When nickel antimonide (F-43m, cubic) is calculated with PET-OMat-S (machine-learned potential), the energy relative to the P63/mmc structure is 457.6 meV/atom. We ran PBE on ZrSi3O8 (R3m, rhombohedral) (under an applied pressure of 1 GPa) and found that its change in volume is -0.849 %. In the lab, Ga2Pt (Fm-3m) shows a volume of 17.21 Å³/atom (diffraction). We ran PBEsol on fluorite-type Ga2Pt (Fm-3m, cubic) and found that its volume is 17 Å³/atom. We ran PBEsol on Al3In2Sc2N7 (Cm, monoclinic) and found that its volume is 10 Å³/atom. When Ta2CS (Amm2, orthorhombic) is calculated with PBEsol, the lattice constant a is 6.129 Å, the lattice constant b is 9.443 Å, the lattice constant c is 5.893 Å, the density is 11.86 g/cm³ and the mean distance to the nearest neighbour is 2.176 Å. When a nanosheet of SnSb2Te4 is calculated with PBE+SOC (remark: doubtful: the k-points may have missed a band edge, or a crossing of bands), the ionization potential is 4.9 eV. We ran PBEsol on FeCo3Ni2 (P3m1) and found that its volume is 10 Å³/atom. In the lab, BAs (F-43m) shows a volume of 13.63 Å³/atom (diffraction). We ran r2SCAN on wurtzite BAs (P63mc) and found that its volume is 14 Å³/atom. When Ru8Nb4TaTi3 (P4mm, tetragonal) (under an applied pressure of 8 GPa) is calculated with r2SCAN, the lattice constant a is 3.029 Å, the lattice constant c is 25.83 Å, the density is 10.54 g/cm³, the mean distance to the nearest neighbour is 2.650 Å, the shortest distance from Ru to its first shell of neighbours is 2.589 Å and the longest distance from Ru to its first shell of neighbours is 3.344 Å. We ran PBE on Ti2SiGe (Pmmm, orthorhombic) and found that its lattice constant a is 3.666 Å, its lattice constant b is 3.791 Å, its lattice constant c is 4.447 Å, its density is 5.279 g/cm³, its mean distance to the nearest neighbour is 2.637 Å and its shortest distance from Si to its first shell of neighbours is 2.637 Å. When zinc silicon nitride (P3m1, trigonal) ((0001) plane strained biaxially by +2.4%) is calculated with LDA (remark: without LO-TO splitting), the highest zone-center phonon is 994 cm-1. When GaNi4V4Si3 (P-43m, cubic) is calculated with MACE-MPA-0 (machine-learned potential), the shear modulus (Hill average) is 58.60 GPa, the Young's modulus (Hill average) is 155.8 GPa, the elastic constant C11 is 214.9 GPa, the elastic constant C12 is 120.7 GPa, the elastic constant C44 is 67.80 GPa and the Poisson's ratio (Hill average) is 0.329. We ran PBE on NiFe2 (P-3m1, trigonal) ((0001) plane strained biaxially by +1%) and found that its volume is 12 Å³/atom. We ran r2SCAN on BaTi2SnS6 (P4/mmm) (remark: doubtful) and found that its density of states within about 0.2 eV of the Fermi level is 0.186 states/eV per atom. When In2Ni (P-3m1, trigonal) is calculated with PBEsol, the density of states within about 0.2 eV of the Fermi level is 0.614 states/eV per atom and the mean Fermi velocity is 5.947 10⁵ m/s. As measured, GeS2 (orthorhombic, Fdd2) has a density of 2.94 g/cm³ (287 K). We ran PBEsol on germanium disulfide (P42/mnm, tetragonal) and found that its density is 3.889 g/cm³, its mean distance to the nearest neighbour is 2.354 Å, its lattice constant a is 5.771 Å, its lattice constant c is 3.507 Å and its mean distance from the Ge site to its 6 nearest neighbours is 2.406 Å. We ran LDA on hexagonal rhenium diboride (under an applied pressure of 4 GPa) and found that its density of states within about 0.2 eV of the Fermi level is 0.207 states/eV per atom. We ran PBEsol on BiCuSeO (P4/nmm) (-3% biaxial strain in the (110) plane) (remark: doubtful: the gap is so narrow that the bands may be inverted) and found that its electron effective mass is 0.16 m_e. When Co7Fe (P4/mmm, tetragonal) ([110]–[001] shear strain: +3.38%) is calculated with SevenNet-l3i5 (machine-learned potential), the energy relative to the unstrained cell is 6.537 meV/atom and the shear stress is 5.657 GPa. We ran SevenNet-0+D3(BJ) (machine-learned potential) on Bi2Te2Se (R-3m, rhombohedral) ((0001) plane strained biaxially by -4.5%) and found that its lowest optical phonon at the zone centre (negative if imaginary) is 34.42 cm⁻¹. We ran LDA+U on AlCrO2Cl2 (Pmm2, orthorhombic) (+1.5% strain applied along the [010] axis) and found that its volume is 15 Å³/atom. When MoReTe4 (P-6m2) (at 3 GPa) is calculated with PBE+D3(BJ), the volume is 22 Å³/atom. Measurements on SiO2 (P3221) find a band gap of 8.9 eV (hexagonal, direct). We ran GW (G0W0@PBEsol) on alpha-quartz silica (P3221, trigonal) and found that its theoretical band gap is 8.8 eV. When Sn2CdZnO4 (Amm2, orthorhombic) is calculated with PBE, the volume is 16 Å³/atom.